| crystal | space group | case | theory | remark | result | measured |
|---|---|---|---|---|---|---|
| C11b Si2W | - | - | r²SCAN | without LO-TO splitting | top zone-centre optical mode 452 cm-1 | Si2W (I4/mmm): highest zone-centre phonon 450 cm⁻¹ (film, Raman scattering) |
| SSeSn | No. 186 | - | PBE+D3(BJ) | - | density of electronic states g(E) within roughly 0.2 eV on either side of the Fermi level 0.387 states/eV per atom | - |
| Se4SnZr | - | ultrathin sheet, biaxial in-plane strain ε = -1.5% | PBE | - | work function 5.74 eV | - |
| ordered WS0.5Se1.5 | No. 187 | -2% strain applied along the [11-20] axis | PBE+D3(BJ) | - | ΔE vs. the undeformed cell 5.119 meV atom⁻¹; axial stress under uniaxial loading (tensile positive) -4.376 GPa | - |
| As2Cd2Sr | No. 164 | +1% strain applied along the [1-100] axis | PBEsol | - | ΔE vs. the undeformed cell 0.589 meV atom⁻¹; axial stress under uniaxial loading (tensile positive) 0.885 GPa | - |
| MoPt2Si3 | No. 26 | +2% strain applied along the [100] axis | r²SCAN | - | density of electronic states g(E) within roughly 0.4 eV on either side of the Fermi level 0.194 states/eV per atom; ΔE vs. the undeformed cell 4.523 meV atom⁻¹; axial stress under uniaxial loading (tensile positive) 4.813 GPa | - |
| MoN2Zr | No. 164 | +3% equibiaxial strain in (11-20) | PBEsol | - | density of electronic states g(E) within roughly 0.2 eV on either side of the Fermi level 0.298 states/eV per atom; ΔE vs. the undeformed cell 37.44 meV atom⁻¹; mean biaxial stress (tension positive) 17.91 GPa | - |
| rock-salt FRb | No. 225 | - | PBE | - | ν_VRH 0.275; speed of sound (longitudinal, polycrystalline) 3.419 km s⁻¹; transverse sound velocity vt of the polycrystalline aggregate 1.905 km s⁻¹; Debye temperature derived from elastic moduli 219.9 K | Poisson's ratio 0.303 (rock salt, single crystal, 300 K, Hill average from single-crystal constants, ultrasonic pulse), longitudinal speed of sound 3.42 km/s (rock salt, polycrystal), transverse speed of sound 1.828 km/s (rock salt, 295 K, Hill average of single-crystal constants, ultrasonic pulse), Debye temperature 228 K |
| AsPd2 | No. 36 | -0.75% equibiaxial strain in (001) | PBE | - | density of electronic states g(E) within roughly 0.4 eV on either side of the Fermi level 0.384 states/eV per atom; ΔE vs. the undeformed cell 0.723 meV atom⁻¹; mean biaxial stress (tension positive) -1.007 GPa | - |
| MoIrCoNi | Pmmm | - | SevenNet-l3i5 (machine-learned potential) | - | isotropic shear modulus μ (Hill approximation) 92.20 GPa; isotropic Young's modulus in the Voigt–Reuss–Hill (VRH) scheme 247.8 GPa; ν_VRH 0.344; speed of sound (longitudinal, polycrystalline) 5.433 km s⁻¹; transverse sound velocity vt of the polycrystalline aggregate 2.651 km s⁻¹; Debye temperature derived from elastic moduli 378.6 K | - |
| BaLaO6Zr2 | No. 225 | - | PBEsol | doubtful: it includes the strain energy of another functional's geometry | heat of formation -3.28 eV per atom | - |
| HfN6W5 | No. 12 | - | PBE | - | heat of formation -0.21 eV per atom | - |
| Bi2Ge2Te5 | No. 8 | +2.25% strain applied along the [100] axis | PBEsol | - | ΔE vs. the undeformed cell 2.502 meV atom⁻¹; axial stress under uniaxial loading (tensile positive) 1.191 GPa | - |
| gamma-InSe | No. 160 | +2% strain applied along the [11-20] axis | HSE06@PBE | - | calculated lowest direct bandgap 0.656 eV | unstrained InSe (rhombohedral, R3m): smallest direct gap 1.35 eV |
| Al3P2As | Pmm2 | +3.6% shear strain between [001] and [100] | HSE06@PBE | - | calculated band gap 1.88 eV | - |
| ClLiNNb | No. 187 | +1.6% equibiaxial strain in (0001) | PBE+D3(BJ) | - | calculated band gap 0.00 eV | - |
| Ba2O6RuTa | No. 123 | - | MACE-MPA-0 (machine-learned potential) | - | volume per atom 14.0 Å³/atom | - |
| CoCu | Cmmm | - | vdW-DF-cx | - | magnetic moment per atom 0.79 Bohr magnetons per atom | - |
| Nb2Se5 | I4/mmm | at 4 GPa | r²SCAN | - | density of electronic states g(E) within roughly 0.2 eV on either side of the Fermi level 0.434 states/eV per atom | - |
| ordered Si0.5Ge0.5 | No. 51 | -1% equibiaxial strain in (010) | PBEsol | - | lowest optical-branch frequency at the BZ center (negative for an imaginary mode) 89.62 cm-1 | - |
| Nb3O8Zr | No. 121 | - | PBEsol | - | volume per atom 10.6 Å³/atom | - |
| Ba2Bi2Te5 | P-3m1 | on the lattice of Pb2Bi2Te5 | rVV10 | - | lowest optical-branch frequency at the BZ center (negative for an imaginary mode) -30.23 cm-1 | - |
| cubic perovskite AlO3Y | - | - | PBEsol+D3(BJ)-ATM | - | lowest optical-branch frequency at the BZ center (negative for an imaginary mode) -62.40 cm-1 | - |
| SbCrF7 | P21/m | - | PBE+U | - | magnetic moment per atom 0.00 Bohr magnetons per atom | - |
| CeSb | No. 225 | -2% equibiaxial strain in (001) | PBEsol | - | volume per atom 29.4 Å³/atom | - |
| O2SbTl | No. 99 | -1.5% equibiaxial strain in (001) | HSE06@PBE | - | calculated band gap 1.62 eV | - |
| ordered PbZr0.5Ti0.5O3 | No. 99 | -3% equibiaxial strain in (100) | rev-vdW-DF2 | - | volume per atom 13.4 Å³/atom | - |
| Ag7Cr5O12 | No. 5 | - | PBE+U | - | a 6.316 Å; b-axis lattice constant 9.259 Å; cell length c 9.996 Å; β (conventional cell) 99.10 deg | - |
| CrO8V3 | No. 65 | +1% equibiaxial strain in (001) | revPBE | doubtful: it includes the strain energy of another functional's geometry | ΔE vs. the undeformed cell -4.573 meV atom⁻¹ | - |
| O5TiW | No. 9 | - | PBE | - | volume per atom 11.8 Å³/atom | - |
| CaZn5O6 | Cm | - | PBE | doubtful | direction-averaged hole mass mh (harmonic mean) 0.740 m_e | - |
| Pb2InNbO6 | Amm2 | - | PBE | - | direction-averaged hole mass mh (harmonic mean) 0.733 m_e | - |